Simulation summary

WZrSe3Te (space group P-3m1), In substituting for Zr, 16.7% In by rev-vdW-DF2 => density of electronic states g(E) within roughly 0.4 eV on either side of the Fermi level 0.281 states/eV per atom
ordered In0.8Ga0.2Te0.8Se0.2 (space group Imm2), Vac_Te^{×} defect (site 1 of 4), 30-atom cell by r²SCAN => average outward relaxation of the first-neighbor shell around the defect -0.296 angstrom, displacement d_max of the most displaced host atom 0.770 angstrom
Mg2Ga (10-10) surface (space group R32), 6.2 Å film by AM05 => density of electronic states g(E) within roughly 0.2 eV on either side of the Fermi level 0.422 states/eV per atom
SrCaHgP2 (space group Cmc2_1) by vdW-DF3-opt1 (remark: doubtful: it includes the strain energy of another functional's geometry) => enthalpy of formation -0.9 eV per atom
Bi2SSe2 (100) surface (space group Pnma), 11.5 Å film by r²SCAN+D3(BJ)+SOC => conduction band minimum below the vacuum level 4.6 eV
Ti2CrCo (space group Fm-3m), Ti_Co^{×} defect, 32-atom cell by BEEF-vdW => net magnetic moment of the simulation cell (spin only) 0.008 Bohr magnetons, max. atomic spin moment m_s 0.001 Bohr magnetons
K2HfH2F4 (space group Amm2) by PBEsol => cell volume per atom 13 Å^3/atom
InClBr2 (space group P1), nanosheet, 1 layer by HSE06+D3 => calculated band gap 4.5 eV
CrZn4Ir4 (space group Cm) by optB86b-vdW => density of electronic states g(E) within roughly 0.4 eV on either side of the Fermi level 0.745 states/eV per atom, spin polarization ratio near the Fermi energy 36.46 %, max. atomic spin moment m_s 1.828 Bohr magnetons
rhombohedral potassium niobium oxide, Ni_Nb defect, 25% Ni by r²SCAN (remark: doubtful) => net magnetic moment of the simulation cell (spin only) 1 Bohr magnetons
Hf2MnB2 (space group P4/mbm), Mo substituting for Mn, 1 in 6 by PBEsol => substitution energy 0.4 eV
ordered Nb2Co3Si0.5Ge0.5 (space group P-6m2) by r²SCAN => cell volume per atom 13 Å^3/atom
Pd4Au3Al (space group I4/mmm) by optB88-vdW => density of electronic states g(E) within roughly 0.4 eV on either side of the Fermi level 0.329 states/eV per atom
Ni2Au3CuSn6 (11-20) surface (space group P-31m), 10.7 Å film by vdW-DF-cx => workfunction 4.5 eV
orthorhombic silver indium diselenide by HSE06 => calculated band gap 1.1 eV; vs lab value: AgInSe2 (I-42d): band gap = 1.2 eV (powder, optical band gap)
copper aluminum telluride (space group Pm), nanosheet, 3 layers by LDA => conduction band minimum below the vacuum level 3.8 eV
Rh15Ir2Pt19 (space group Cm), middle pair by HSE06 (remark: doubtful: it includes the strain energy of another functional's geometry) => energy change ΔE on forming the pair from isolated defects 0.042 eV
GaBP2 (space group Cmmm) by r²SCAN => longitudinal wave velocity of the polycrystalline aggregate 7.566 km s⁻¹, transverse acoustic velocity v_T in polycrystalline form 4.488 km s⁻¹, θ_D from elastic constants 580.7 K
Ga6Sn (space group P4/nbm) by HSE06 (remark: doubtful: it includes the strain energy of another functional's geometry) => enthalpy of formation 0.1 eV per atom
Sr2BiF2 (101) surface (space group I4/mmm), 15.5 Å film by r²SCAN+SOC => calculated band gap 0.0 eV
Na2AgI2Cl (space group Immm) by r²SCAN => arithmetic mean of the Voigt and Reuss shear moduli 10.28 GPa, isotropic Young's modulus in the Voigt–Reuss–Hill (VRH) scheme 26.82 GPa, ΔE_mix vs. Immm Na2AgCl3 and Immm Na2AgI3 7.045 meV per atom, Voigt-Reuss-Hill Poisson ratio ν_VRH 0.304, longitudinal wave velocity of the polycrystalline aggregate 2.933 km s⁻¹, transverse acoustic velocity v_T in polycrystalline form 1.556 km s⁻¹
zinc-blende AlAs (space group F-43m), (110) surface, 16.1 Å film by PBEsol+D3(BJ) => conduction band minimum below the vacuum level 4.4 eV; vs lab value: AlAs (zincblende, F-43m): electron affinity = 3.5 eV (298 K)
ordered Sn0.25Ge0.75Se0.75Te0.25 (010) surface (space group Cm), 6.1 Å film by HSE06 => calculated lowest direct bandgap 1.432 eV
NiNb2S6 (space group C2/m), neutral S interstitial, 27-atom cell, from the pure elements by rVV10 => defect formation energy 1.0 eV
BaLaMn2S5 (space group P4/mmm), P_S defect (site 2 of 2), 1 in 20 by r²SCAN (remark: not the ground state) => substitution energy 2.3 eV
silver antimony sulfide (100) surface (space group P4mm), 5.5 Å film by r²SCAN => surface formation energy 0.1 J/m^2
FeCr2O4 (space group Cmcm), neutral Cr vacancy, 42-atom cell by PBEsol (remark: doubtful: the moment doesn't fit the electron count, so bands are partly filled on this k-mesh) => density of electronic states g(E) within roughly 0.4 eV on either side of the Fermi level 0.387 states/eV per atom, spin polarization ratio near the Fermi energy -7.13 %, net magnetic moment of the simulation cell (spin only) 3.172 Bohr magnetons, max. atomic spin moment m_s 3.531 Bohr magnetons
Cd2HgS3 (space group Imm2) by vdW-DF3-opt2 => cell volume per atom 26 Å^3/atom
HfTaNb (11-20) surface (space group P3m1), 4.7 Å film by PBEsol => density of electronic states g(E) within roughly 0.2 eV on either side of the Fermi level 1.376 states/eV per atom
SrMnSb2 (100) surface (space group P4/nmm), 8.7 Å film by BLYP (remark: not the ground state) => workfunction 2.9 eV
ZnTiN2 (space group Pna21), (010) surface, 13.0 Å film by PBEsol => surface formation energy 1.7 J/m^2
ordered MgS0.5Te0.5 (space group R3m) by HSE06 => a-axis lattice constant 4.271 angstrom, lattice constant c 21.14 angstrom, mass density 3.107 g/cm3, average nearest-neighbour interatomic distance 2.542 angstrom, minimum interatomic distance 2.447 angstrom